DFT results

| formula | space group | system | theory | computed band gap Eg [eV] | experiment |
|---|---|---|---|---|---|
| PbSi5 | P3m1, #156 | - | LDA | 0.00 | - |
| Sn6SSe3Te2 | C2/m | - | LDA | 0.00 | - |
| Si2GeSn | Pmm2 | -2.4% biaxial strain in the (001) plane, other dimensions held | PBE0 | 1.15 | - |
| SrAgAs | P63/mmc, #194 | - | HSEsol | 0.28 | - |
| w-boron nitride | - | - | WC | 5.14 | BN (phase not stated): band gap 6.4 eV (300 K, indirect) |
| LiAlO2 | I41/amd | - | HSE06@PBE | 7.98 | - |
| RbYOTe | Pmm2 | -2.25% biaxial strain in the (001) plane | GGA-PBE | 0.00 | - |
| 4H-CdI2 | P63mc | - | PBE+D3(BJ) | 2.17 | band gap 3.47 eV (an indirect gap, at an unstated temperature, from the absorption edge) |